First-principles data

rock-salt lanthanum monoselenide [No. 225]; SCAN; electronic DOS in a window of about ±0.2 eV centered on the Fermi energy 0.560 states/eV per atom; ⟨vF⟩ 7.338 10⁵ m/s
Cs3RbNa2Sb2 [P3m1]; PET-OMAD-S (machine-learned potential) (remark: without LO-TO splitting); highest phonon wavenumber at q = 0 (without LO–TO splitting) 135 cm^-1
lanthanum cobalt aluminum silicide (La2Co2AlSi) [No. 99]; MACE-MPA-0 (machine-learned potential); formation energy from the elements -0.51 eV atom⁻¹
Co2C [Pnnm], -2.25% biaxial strain in the (001) plane; HSE06 (remark: without LO-TO splitting); highest phonon wavenumber at q = 0 (without LO–TO splitting) 729 cm^-1
LaPtNiSn intermetallic [No. 160]; LDA; electronic DOS in a window of about ±0.2 eV centered on the Fermi energy 0.605 states/eV per atom; ⟨vF⟩ 4.527 10⁵ m/s
AgAlTe2 [R-3m]; r²SCAN; electronic DOS in a window of about ±0.2 eV centered on the Fermi energy 0.281 states/eV per atom; ⟨vF⟩ 4.647 10⁵ m/s; direction-averaged Drude plasma frequency 2.383 eV; in-plane Drude plasma frequency 2.247 eV; unscreened plasma frequency along c 2.633 eV; direction-averaged resistivity scaling figure of merit (ρ0λ) 44.84 10⁻¹⁶ Ω m²
2H-tungsten disulphide [No. 194], +1.5% biaxial strain parallel to (0001); LDA; cell volume per atom 17.6 Å³/atom [experiment: unstrained WS2 (P63/mmc): volume = 17.68 Å³/atom (diffraction)]
MgTeO4 [No. 82], in the MgSeO4 lattice; r²SCAN; softest optical mode frequency at q = 0 (negative if unstable) 123.2 cm^-1
TiO2-II [Pbcn], -1% biaxial strain in the (001) plane; DD-r2SCANH; computed smallest valence-to-conduction band gap at the same k-point 4.363 eV [experiment: unstrained TiO2 (anatase, I41/amd): smallest direct gap = 3.98 eV (experiment quoted from earlier work)]
Sr2Cr3As2O2 [I-4m2], -1% biaxial strain in the (001) plane; r²SCAN; electronic DOS in a window of about ±0.2 eV centered on the Fermi energy 0.358 states/eV per atom; DOS spin polarization near EF 23.39 %; largest atomic spin magnetic moment 3.305 Bohr magnetons; E_strain 2.206 meV/atom; average in-plane stress (tensile positive) -1.989 GPa [experiment: unstrained Sr2Cr3As2O2 (I4/mmm): ordered moment = 2.19 μB (for Cr, 4 K, neutron powder diffraction)]
Sn2PtS3Se3 [No. 156]; PET-OMat-S+D3(BJ) (machine-learned potential); bulk modulus K 45 GPa
ordered CuGe2Sb2.5As0.5 [No. 8]; HSE06; cell volume per atom 26.7 Å³/atom
V3W intermetallic [No. 123]; r²SCAN; phonon-induced electrical resistivity parallel to the basal plane at room temperature 17.56 micro-ohm cm; phonon resistivity ρph parallel to c at room temperature 16.79 micro-ohm cm; e-ph coupling constant 0.951; electron mean free path at room temperature 3.085 nm
Ge4S5O3 [P1]; SevenNet-0 (machine-learned potential); formation energy from the elements -0.74 eV atom⁻¹
Li2CdGeS2Te2 [No. 42]; r²SCAN; softest optical mode frequency at q = 0 (negative if unstable) 46.34 cm^-1
ordered Ba0.5Sr0.5Sc2InGa [No. 38]; r2SCAN+rVV10+SOC; cell volume per atom 27.8 Å³/atom
AgAlSiTe3Se [No. 1]; r²SCAN; maximum zone-centre vibrational frequency of the computational cell 380.6 cm^-1; ΔE_mix vs. I-4 AgAlSiTe4 and I-4 AgAlSiSe4 10.14 meV/atom
Pt7Ni intermetallic [No. 225], +2% biaxial strain parallel to (001); GGA-PBEsol; softest optical mode frequency at q = 0 (negative if unstable) 74.98 cm^-1
Ga2AlN3 [P-3m1]; rev-vdW-DF2; cell volume per atom 9.3 Å³/atom
ordered Hg0.25Zn0.75S0.75Te0.25 [No. 156]; r²SCAN; length of lattice vector a 4.027 angstrom; c 13.28 angstrom; density 5.523 g/cm^3; mean nearest-neighbor separation 2.405 angstrom
ordered ZnS0.8Te0.2 [No. 82]; r²SCAN; static k value 9.2
Ni2Si [P-62m]; GGA-PBEsol; electronic DOS in a window of about ±0.2 eV centered on the Fermi energy 0.343 states/eV per atom
TaZnGaMg intermetallic [No. 119], in the TaZnGaAl lattice; HSE06 (remark: without LO-TO splitting); highest phonon wavenumber at q = 0 (without LO–TO splitting) 401 cm^-1
CuAu-ordered copper indium sulfide, +3% (100) biaxial strain, out-of-plane dimension fixed; r²SCAN (remark: without LO-TO splitting); highest phonon wavenumber at q = 0 (without LO–TO splitting) 280 cm^-1 [experiment: unstrained CuInS2 (I-42d): highest zone-centre phonon = 328 cm⁻¹ (infrared spectroscopy)]
strontium zinc oxide [No. 152], in the BaZnO2 lattice; GGA-PBEsol; computed band gap 1.95 eV [experiment: SrZnO2 (Pnma): band gap = 3.95 eV (nanostructure, optical absorption edge)]
In7N3As3Sb [No. 44], -2.4% [001] uniaxial strain, lateral dimensions fixed; r²SCAN; electronic DOS in a window of about ±0.4 eV centered on the Fermi energy 0.114 states/eV per atom; E_strain 3.854 meV/atom; σ (uniaxial, tension positive) -2.237 GPa
ScPd5P [P4/mmm]; r²SCAN; density 9.395 g/cm^3; mean nearest-neighbor separation 2.534 angstrom; length of lattice vector a 3.950 angstrom; c 6.887 angstrom; average nearest-neighbor distance at the 8-coordinate P site 2.430 angstrom
hexagonal LiZnSb [P63mc]; HSE06; computed smallest valence-to-conduction band gap at the same k-point 1.056 eV
InAlSe2Te [No. 8], +0.8% biaxial strain parallel to (001); r2SCAN+D3(BJ); electronic DOS in a window of about ±0.2 eV centered on the Fermi energy 0.035 states/eV per atom; E_strain 1.256 meV/atom; average in-plane stress (tensile positive) 0.961 GPa
Al2NP [Pmn21]; r²SCAN (remark: doubtful); harmonic mean of the directional hole effective masses 0.411 m₀
Ba2SbBr [No. 166]; GGA-PBEsol; conduction-band effective mass 0.38 m₀
RbAlSbH [R3m]; r²SCAN; conduction-band effective mass 0.40 m₀